NbMoAg2Al4 (P-4m2) by DFT-LDA → volume 15.5 Å³/atom
SrY2F8 (C2/m), -1% uniaxial strain along [001] by r2SCAN meta-GGA → volume 13.1 Å³/atom
Na2CaPbBr6 (R3) by LC-ωPBE+SOC → volume 32.2 Å³/atom
Ga2Al2P3Sb (P3m1) by GFN1-xTB (tight binding) → volume 23.0 Å³/atom
Na4BaBi2 (R-3m) by vdW-DF-cx → volume 33.1 Å³/atom
Pd2Sn2Se5S (Cm) by rVV10 → volume 26.8 Å³/atom
Zr4InGa (C2/m) by HSE12s+SOC → volume 21.5 Å³/atom
WGe2 (I4/mmm), +1.5% axial strain in the [100] direction by PET-OMAD-S (machine-learned potential) → volume 15.0 Å³/atom
La3YCo4 (Imm2) by DFT (PBEsol) → volume 21.1 Å³/atom
BaLaZn3In (P3m1) by HSE06 hybrid DFT → volume 27.9 Å³/atom
GaAlS2 (P-6m2) by vdW-DF2 → volume 23.8 Å³/atom
NbCd2Ag (P4/mmm) by r2SCAN+SOC → volume 18.6 Å³/atom
Hf2NbAu (P4/mmm) by HSE06 hybrid DFT → volume 19.7 Å³/atom
BaSiCl4F2 (I4/mmm) by MS-PBEl → volume 30.6 Å³/atom
cubic BP, -2.4% equibiaxial strain in (111) by SOGGA → volume 11.0 Å³/atom [measured: unstrained BP (F-43m): volume = 11.68 Å³/atom (diffraction)]
ZrCuGaAl (Pmmm) by PET-OMAD-S (machine-learned potential) → volume 15.8 Å³/atom
Nb5Mo3 (P4/mmm), at 1.5 GPa by DFT (PBEsol) → volume 16.5 Å³/atom
Ta4Nb4CoRu (Cmmm) by r2SCAN+rVV10 → volume 16.7 Å³/atom
sodalite-type ZnO by AM05 → volume 14.6 Å³/atom [measured: ZnO (P63mc): volume = 11.90 Å³/atom (298 K, diffraction)]
MgWF6 (Fm-3m) by DFT (PBEsol) → volume 15.3 Å³/atom
BaBiSbO6 (P312) by DFT (PBEsol) → volume 16.5 Å³/atom
PtSnSeS2 (C2/m) by rVV10 → volume 25.4 Å³/atom
Cd3SnSe4 (I-42m), +2% uniaxial strain along [100] by MACE-MPA-0 (machine-learned potential) → volume 32.6 Å³/atom
Mg2CdZn2S5 (I-4m2) by r2SCAN meta-GGA → volume 21.9 Å³/atom